First-principles data

LDA+U+SOC gives rhombohedral GdScO2 (R-3m) a net magnetization of 1.74 μ_B/atom.
DFT-PBEsol predicts that EuC2 (I4/mmm) (+1% biaxial strain in the (001) plane) has a net magnetization of 2.25 μ_B/atom. Experimentally, unstrained EuC2 (C2/c) has a saturation moment per atom of 2.233 μB (ceramic, 2.5 K, vibrating sample magnetometry up to 14 T).
DFT-r2SCAN gives hexagonal FeSi (P6/mmm) (constrained to the FeGe lattice) a net magnetization of 1.06 μ_B/atom. Measurements on unstrained FeSi (phase not stated) find a saturation moment per atom of 0.1 μB (5 K, disordered alloy, per Fe atom, magnetisation measurements).
optB88-vdW+SOC gives cubic CrAu3 (Pm-3m) a net magnetization of 1.13 μ_B/atom.
r2SCAN+SOC predicts that cubic Mn3Al (Fm-3m) (remark: not the ground state; doubtful) has a net magnetization of 2.45 μ_B/atom.
optB88-vdW predicts that NaLi2MoF6 (R-3) (+1.5% uniaxial strain along [0001]) has a net magnetization of 0.30 μ_B/atom.
EV93 predicts that tetragonal La2MnO4 (I4/mmm) (at 16 GPa) has a net magnetization of 0.00 μ_B/atom.
DFT-PBEsol gives Cs2KCuF6 double perovskite (biaxially strained by -2.4% in the (111) plane) a net magnetization of 0.20 μ_B/atom.
PBE0 predicts that cubic Ba2CrSbO6 (Fm-3m) has a net magnetization of 0.30 μ_B/atom.
WC gives rhombohedral NiCu (R-3m) a net magnetization of 0.20 μ_B/atom.
DFT (LDA) predicts that Co2Ni3Ru3 (Immm) has a net magnetization of 0.33 μ_B/atom.
SOGGA11 gives PbCrF6 (R-3m) (remark: doubtful: it relaxed to a cell whose proportions differ from the given one's by over 8%) a net magnetization of 0.25 μ_B/atom.
r2SCAN+D3(BJ) gives CrSiTe3 (R-3) (+1.6% uniaxial strain along [1-100]) a net magnetization of 0.60 μ_B/atom. In experiments on unstrained CrSiTe3 (layered van der Waals honeycomb, R-3), the saturation moment per atom is 0.6 μB (single crystal, 2 K, isothermal magnetization).
DFT-HSE06 gives NbRuCo2 (P4/mmm) (on the lattice of VRuCo2) a net magnetization of 0.63 μ_B/atom.
DFT-PBEsol predicts that beta-MnB has a net magnetization of 0.87 μ_B/atom. When it is measured, the saturation moment per atom is 0.96 μB.
SCAN+rVV10 gives trigonal VSnS3Se (P3m1) a net magnetization of 0.17 μ_B/atom.
DFT-PBEsol predicts that FeCuC5N6O (I4mm) has a net magnetization of 0.07 μ_B/atom.
OFR2 predicts that L10 FePt (P4/mmm) has a net magnetization of 1.64 μ_B/atom. As measured, it has a net moment of 1.7 μB/atom.
WC predicts that tetragonal NbCoNiSi2 (I-4m2) has a net magnetization of 0.06 μ_B/atom.
DFT-PBEsol predicts that tetragonal Mg3Zn3Y4Mn2 (I4/mmm) has a net magnetization of 0.54 μ_B/atom.
PBEsol+SOC gives monoclinic MnC2N2SeS (Cm) (remark: not the ground state) a net magnetization of 0.71 μ_B/atom.
DFT-r2SCAN predicts that tetragonal KVF2Cl2 (P4/mmm) has a net magnetization of 0.33 μ_B/atom.
DFT (LDA) predicts that hexagonal Fe3N (P6322) has a net magnetization of 1.48 μ_B/atom. Measurements on it find a saturation moment per atom of 1.5 μB (spontaneous magnetisation).
optB86b-vdW+U gives rhombohedral CaNi4O8 (R-3m) (biaxially strained by +0.5% in the (0001) plane) a net magnetization of 0.15 μ_B/atom.